Relaxed structures from a DFT study of Ti on Bi's site in Bi2Te3 (R-3m)

They can include metastable forms and reference structures, such as a clean host or a free molecule. Learned potentials proposed many of the starting structures, and made any amorphous part.

A periodic cell (Bi19Te30Ti, charge -3, net moment 2 μB), relaxed in DD-RSH-CAM with forces of up to 0.15 eV/Å left:
50
Lattice="-10.9873 3.8061 0 -2.1975 6.3435 -10.4599 -2.1975 -8.8809 -10.4599" pbc="T T T"
Bi -13.172 0.036 -18.887
Bi -8.725 0.048 -18.911
Te -10.946 -1.224 -17.175
Te -13.2 2.522 -17.164
Te -6.624 -1.319 -17.134
Te -8.748 -2.482 -14.263
Te -4.354 -2.491 -14.29
Te -13.136 -2.424 -14.297
Te -6.573 1.334 -14.26
Te -10.894 1.336 -14.216
Te -13.103 5.133 -14.208
Te -8.843 5.074 -14.144
Bi -13.163 0.011 -12.551
Bi -4.373 0.005 -12.568
Bi -6.586 -3.85 -12.53
Bi -10.997 -3.736 -12.535
Bi -8.756 0.024 -12.537
Bi -13.205 7.665 -12.512
Bi -11 3.803 -12.415
Bi -6.628 3.785 -12.443
Te -2.207 -8.866 -10.47
Te -8.805 -5.067 -10.47
Te -4.341 -4.957 -10.494
Te -6.492 -1.314 -10.453
Te -10.99 -1.243 -10.479
Te -4.396 2.522 -10.451
Te -6.559 6.331 -10.491
Te -2.31 -1.261 -10.36
Te -8.797 2.532 -10.415
Te -11.07 6.325 -10.375
Ti -4.375 -2.563 -8.601
Bi -2.198 -6.31 -8.393
Bi -8.73 -2.528 -8.45
Bi -6.579 1.162 -8.354
Bi -11.077 1.27 -8.355
Bi -4.386 5.018 -8.384
Bi -8.766 5.086 -8.387
Bi -2.256 1.221 -8.301
Te -6.452 -3.754 -6.927
Te -2.377 -3.771 -6.804
Te -4.462 -0.277 -6.743
Te -8.827 -0.062 -6.669
Te -6.615 3.736 -6.651
Te -2.237 3.746 -6.614
Te -11 3.783 -6.635
Te -2.196 -1.201 -3.802
Te -4.423 2.516 -3.773
Te -8.753 2.59 -3.78
Bi -2.222 1.249 -2.059
Bi -6.664 1.243 -1.977
